Simulation summary

When tetragonal Sn$_3$AuPt$_4$La$_2$ in P$\bar{4}$m2, No. 115 is calculated with HISS, the near-Fermi-level density of states (DOS, window half-width ≈ 0.4 eV) is 0.478 states/eV per atom. We ran PET-OMat-S (machine-learned potential) on cubic SnIrMn in F$\bar{4}$3m, No. 216 and found that its G$_H$ is 21.16 GPa, its Hill-averaged Young's modulus is 59.80 GPa, its elastic tensor component C$_{11}$ is 143.2 GPa, its elastic tensor component C$_{12}$ is 100.8 GPa, its elastic tensor component C$_{44}$ is 21.13 GPa and its Voigt-Reuss-Hill Poisson ratio ν$_{VRH}$ is 0.413. When the rhombohedral ordered LaP$_{0.5}$As$_{0.5}$(11$\bar{2}$0) surface in R$\bar{3}$m, No. 166 (4.3 Å thick layer) is calculated with r2SCAN+rVV10 (remark: doubtful: it includes the strain energy of another functional's geometry), the surface energy per unit area is 1.13 J/m². We ran HSE03 on tetragonal CrTi$_4$N$_4$ in I4/m, No. 87 and found that its theoretical bandgap is 0.00 eV. We ran DFT-r2SCAN on substitutional N on the C site (site 2 of 3) in tetragonal NbSi$_4$C$_5$ in I$\bar{4}$m2, No. 119 (1/25 substitution) and found that its energy of substitution is -0.88 eV. When monoclinic Mo$_6$VTa$_9$ in Cm, No. 8 (two widely spaced dopants) is calculated with optB88-vdW, the near-Fermi-level density of states (DOS, window half-width ≈ 0.4 eV) is 0.906 states/eV per atom. When PtZn in Pmmn is calculated with DFT-HSE06, the theoretical bandgap is 0.00 eV. When the (001) surface of MoPd2 in Cmcm (11.1 Å film) is calculated with SOGGA, the near-Fermi-level density of states (DOS, window half-width ≈ 0.2 eV) is 0.827 states/eV per atom. We ran DFT-HSE06 on Bi substituting for Si (9-fold site) in LaNi6Si4 in P-6m2 (1 in 12) and found that its near-Fermi-level density of states (DOS, window half-width ≈ 0.4 eV) is 0.423 states/eV per atom. When cubic YPo in Fm$\bar{3}$m, No. 225 is calculated with PET-MAD-S 1.6 (machine-learned potential), the V/N is 31.7 Å^3/atom. Measurements on it find a volume of 30.53 Å³/atom (diffraction). When substitutional As on the Cd site in NaCl-type CdSe (1/16 substitution) is calculated with DFT-PBEsol, the unit-cell parameter a is 5.622 Å, the avg. dopant–NN distance (6 neighbors) is 2.721 Å and the relative change in volume per atom is -0.310 %. When substitutional Mg on the Ge site in chalcopyrite CdGeP$_2$ in I$\bar{4}$2d, No. 122 (1/8 substitution) is calculated with DFT-HSE06, the theoretical HOMO-LUMO energy gap ΔE$_{HL}$ is 0.000 eV. We ran HSE06+D3 on a two-dimensional crystal of monoclinic TiS$_2$I$_2$ in C2/m, No. 12 (1-layer slab) and found that its cleaving energy is 0.15 J/m². When LaPdZnGe2 in I-4m2 is calculated with DFT-HSE06, the near-Fermi-level density of states (DOS, window half-width ≈ 0.2 eV) is 0.204 states/eV per atom. When Nb3Cu in Pm-3n is calculated with r2SCAN+SOC, the near-Fermi-level density of states (DOS, window half-width ≈ 0.4 eV) is 1.118 states/eV per atom. When Zr2TiGe2 in P4/mbm is calculated with DFT-r2SCAN, the heat of formation is -0.85 eV atom⁻¹. When the orthorhombic MgK$_2$H$_3$F(001) surface in Immm, No. 71 (13.3 Å thick layer) is calculated with DFT-HSE06, the electron affinity is 0.53 eV. When monoclinic AgCu$_3$Sb$_4$S$_8$ in Pm, No. 6 is calculated with DFT-HSE06, the harmonic mean of the directional hole effective masses is 1.821 m_e and the mixing energy relative to CuSbS$_2$ and AgSbS$_2$ in the Pnma structure is 4.227 meV per atom. We ran DFT-HSE06 on Cd substituting for Mg in MgNi2AuN in P4/mmm (1 in 6) and found that its near-Fermi-level density of states (DOS, window half-width ≈ 0.4 eV) is 0.348 states/eV per atom. We ran PET-OMat-S+D3(BJ) (machine-learned potential) on monoclinic FeIn$_7$Se$_8$ in Cm, No. 8 (two widely spaced dopants) and found that its energy of the pair relative to the two isolated defects is -0.076 eV. We ran DFT-PBEsol on the orthorhombic Pt$_3$CoFe$_2$(010) surface in Cmmm, No. 65 (5.7 Å thick layer) and found that its net spin moment is 1.58 μ_B/atom. When substitutional Sb on the Mg site (site 2 of 2) in orthorhombic Sn$_5$ZnMg$_2$O$_8$ in Pmm2, No. 25 (1/4 substitution) is calculated with DFT-r2SCAN (remark: doubtful: it includes the strain energy of another functional's geometry), the energy of substitution is 3.86 eV. We ran MS-PBEl on 2H-SiC in P6$_3$mc, No. 186 and found that its theoretical maximum gap around the Fermi energy is 2.560 eV and its theoretical HOMO-LUMO energy gap ΔE$_{HL}$ is 2.560 eV. In experiments on it, the band gap is 3.3 eV (2H, indirect). When Al substituting for Si (site 1 of 3) in PtNi2Si3 in R3m (1 in 12) is calculated with DFT-HSE06, the near-Fermi-level density of states (DOS, window half-width ≈ 0.4 eV) is 0.313 states/eV per atom. We ran DFT-HSE06 on the trigonal Hf$_2$N(10$\bar{1}$0) surface in P$\bar{3}$m1, No. 164 (13.9 Å thick layer) (remark: doubtful: it includes the strain energy of another functional's geometry) and found that its surface energy per unit area is 2.77 J/m². When the tetragonal ZnRh$_2$Ge(110) surface in P4/mmm, No. 123 (8.5 Å thick layer) is calculated with HSEsol, the theoretical bandgap is 0.00 eV. We ran AM05 on monoclinic FeMoCr$_2$Ta$_2$ in C2/m, No. 12 and found that its net spin moment is 0.32 μ_B/atom. When monoclinic Cu$_4$Pd$_8$La in C2/m, No. 12 is calculated with DFT-HSE06, the near-Fermi-level density of states (DOS, window half-width ≈ 0.4 eV) is 0.321 states/eV per atom. We ran DFT (LDA) on a neutral interstitial O atom in tetragonal Ru$_2$BaBP in I4mm, No. 107 (25-site supercell) and found that its near-Fermi-level density of states (DOS, window half-width ≈ 0.4 eV) is 0.311 states/eV per atom. We ran HISS on monoclinic Zn$_2$Cd$_3$Te$_3$Se$_2$ in Cm, No. 8 and found that its V/N is 29.5 Å^3/atom. When a (110) slab of RhWTi$_2$ (≈9 Å thick, Ti → Zr substitution at the outermost Ti sites) is calculated with DFT-r2SCAN, the near-Fermi-level density of states (DOS, window half-width ≈ 0.2 eV) is 0.984 states/eV per atom. When the hexagonal Sn$_3$Pd$_2$IrLa$_3$(10$\bar{1}$0) surface in P$\bar{6}$2m, No. 189 (6.5 Å thick layer) is calculated with DFT-HSE06, the work function φ is 2.63 eV.